First-principles data

Crystal & Space group & Case & Method & Remark & Result & measured \\
\hline
chalcopyrite zinc silicon nitride & - & - & HISS & without LO-TO splitting & top optical phonon 932 cm-1 & - \\
monoclinic Ge1 Si5 Ta1 Ti2 & C2, No. 5 & - & r2SCAN+SOC & - & density of states within about 0.2 eV of the Fermi level 0.279 states/eV per atom & - \\
orthorhombic ZrGeO₄ (zirconium germanate) & Cmmm, No. 65 & +1.5% biaxial strain in the (001) plane & MACE-MPA-0 (machine-learned potential) & - & volume 11.8 Å³/atom & unstrained ZrGeO4 (I41/a): volume 10.41 Å³/atom (diffraction) \\
orthorhombic Au2 Zn1 & Cmc2₁, No. 36 & - & LDA (VWN) & - & density of states within about 0.2 eV of the Fermi level 0.284 states/eV per atom & - \\
trigonal Al2 As1 In2 Sb3 & P3m1, No. 156 & - & PBEsol+SOC & - & lowest optical phonon at the zone centre (negative if imaginary) 30.33 cm⁻¹ & - \\
BaSrPd2Zn2 & P-3m1 & - & MS-B86bl & doubtful & density of states within about 0.2 eV of the Fermi level 0.475 states/eV per atom & - \\
tetragonal Ga2 Ni1 Pd1 & P4/mmm, No. 123 & - & RPA@r2SCAN & - & energy of formation -0.49 eV/atom & - \\
tetragonal Ag1 Au1 Sc1 & I4mm, No. 107 & +1% uniaxial strain along [110] & LDA & - & volume 17.5 Å³/atom & - \\
tetragonal Mo1 Rh2 Zn1 & I4/mmm, No. 139 & on the lattice of TaRh2Zn & HSE & - & density of states within about 0.2 eV of the Fermi level 0.580 states/eV per atom; mean Fermi velocity 3.274 10⁵ m/s & - \\
SrTi2Pt2 & I4/mmm & on the lattice of SrZr2Pt2 & r²SCAN & - & resistivity from phonons at 300 K (in the basal plane) 26.20 μΩ cm; resistivity from phonons at 300 K (along c) 51.38 μΩ cm; electron-phonon coupling constant λ 0.285; electrons' mean free path at 300 K 7.010 nm & - \\
tetragonal As1 Cs2 K2 Mg4 Sb3 & I4mm, No. 107 & - & r2SCAN+SOC & - & volume 33.6 Å³/atom & - \\
K2NiF4-type strontium orthotitanate & - & +4.5% shear strain between [100] and [001] & HSE & - & theoretical band gap 3.50 eV & unstrained Sr2TiO4 (Ruddlesden-Popper n=1 layered perovskite, tetragonal, I4/mmm): band gap 3.33 eV (powder, UV-Vis diffuse reflectance) \\